First-principles data

[DFT-r2SCAN] Ca3Tb2Si3O12 (Ia-3d): E_form = -3.43 eV/atom
[r2SCAN+D4] 3R-WSe2 (R3m): volume = 20.9 Å3/atom; vs measured: WSe2 (P63/mmc): volume 20.26 Å³/atom (diffraction)
[DFT-r2SCAN] BaPbSn2O6 (Imm2): volume = 13.9 Å3/atom
[anisotropic Eliashberg theory in PBEsol] BiPtS (P213): superconducting transition temperature from anisotropic Eliashberg theory = 1.8 K
[DFT-r2SCAN] Na2RhH5 (P4/mmm): ρ = 2.80 g/cm^3, formation energy ΔE_cp relative to the most competing phases = 29 meV per atom, cohesive energy of the solid = 2.74 eV/atom
[DFT-HSE06] SnSb2Te4 (R-3m): theoretical direct gap E_g^dir = 0.46 eV
[r2SCAN+rVV10] CuIn2S3I (Cm): net magnetic moment μ = 0.00 Bohr magnetons per atom
[DFT-r2SCAN] Cd2SnAs2 (P-3m1): net magnetic moment μ = 0.00 Bohr magnetons per atom